First-principles data

Q: What does LDA give for Ag in Fm-3m?
A: The atomic volume is 16.0 Å³/atom.
As measured, Ag (Fm-3m) has a volume of 17.06 Å³/atom (diffraction).

Task: estimate the PET-MAD-S 1.6 (machine-learned potential) result for rhombohedral SnTiCd2O6 in R3 (+1.6% biaxial strain parallel to (0001), zero out-of-plane strain).
Answer: strain-induced change in total energy 8.154 meV atom⁻¹ and mean in-plane stress (negative in compression) 6.400 GPa

Q: What does PET-OMAD-S (machine-learned potential) give for tetragonal SiO2 in I-4 ((110) plane strained biaxially by +0.75%)?
A: The atomic volume is 16.5 Å³/atom.
Experiment gives unstrained SiO2 (P3221) a volume of 12.57 Å³/atom (diffraction).

Q: What does PET-OMat-S (machine-learned potential) give for orthorhombic Al2Cu2CoTi in Amm2?
A: The enthalpy of formation is -0.27 eV per atom.